First-principles data

Task: estimate the DFT-PBEsol result for hexagonal indium bismuthide [P6_3/mmc, #194].
Answer: mean Fermi velocity 7.789 10⁵ m/s

Q: What does hybrid DFT (HSE06) give for a sheet of molybdenum ditelluride (in-plane εxx = εyy = +1%)?
A: The ionization potential is 5.27 eV.

Task: estimate the DFT-PBE result for trigonal YAl3N4 [P3m1, #156] (remark: without LO-TO splitting).
Answer: highest zone-center phonon frequency 791 cm⁻¹

Task: estimate the DFT-PBEsol result for orthorhombic ordered AlP0.25As0.75 [Pmm2, #25] (+1.5% biaxial strain parallel to (001)).
Answer: hole mass (harmonic mean over directions) 0.247 m_e, energy relative to the unstrained cell 3.359 meV/atom and mean in-plane stress, positive in tension 1.595 GPa

Task: estimate the SevenNet-0 (machine-learned potential) result for rhombohedral Sc4IrCuAl2 [R-3m, #166] (+0.5% biaxial strain parallel to (0001)).
Answer: volume 18.5 Å³ per atom

Task: estimate the DFT-PBE result for Sn4Ge2HfSiO16 [Fmmm] (+2.4% shear strain between [001] and [010]).
Answer: mean electron effective mass 0.22 electron masses

Q: What does r²SCAN+rVV10 give for tetragonal Mg6InSn [P4/mmm, #123] (remark: doubtful: it includes the strain energy of another functional's geometry)?
A: The formation energy is -0.13 eV per atom.

Task: estimate the SevenNet-0 (machine-learned potential) result for orthorhombic ordered Si0.5Sn0.5O2 [Pmn2_1, #31].
Answer: formation energy -2.03 eV per atom

Q: What does GFN1-xTB (tight binding) give for hexagonal WNbS2Se2 [P-6m2, #187]?
A: The lowest optical phonon at the zone centre (negative if imaginary) is 13.28 cm⁻¹.

Task: estimate the DFT-PBE result for IrPd2NiGe2 [P-4m2] (+0.8% uniaxial strain along [001]).
Answer: volume 14.9 Å³ per atom

When Ag3Sn (Pmmn) is measured, the volume is 18.49 Å³/atom (diffraction).
Task: estimate the SCAN result for Ag3Sn [Fm-3m].
Answer: volume 18.7 Å³ per atom

Q: What does PET-OMAD-S (machine-learned potential) give for HfTiO4 [I-4m2] (-1% uniaxial strain along [001]) (remark: without LO-TO splitting)?
A: The highest zone-center phonon frequency is 667 cm⁻¹.